First-principles data

Cu3SbS3 [P212121] | r2SCAN | volume 19.1 Å³/atom [expt.: Cu3SbS3 (I-43m): volume = 19.51 Å³/atom (diffraction)]